Calculated properties

Measurements on MgAg (Pm-3m) find a volume of 18.16 Å³/atom (diffraction). According to DFT (r2SCAN), B2 MgAg in Pm-3m has a volume of 18.0 Å³/atom.

At the MS2 level, CsCl-type ScAl shows a volume of 18.8 Å³/atom.

At the DFT (PBEsol) level, KScZr2O6 in Pmm2 (at 6 GPa) shows a volume of 13.4 Å³/atom.

According to r²SCAN+D3(BJ), AgNS2 in Imm2 has a volume of 17.7 Å³/atom.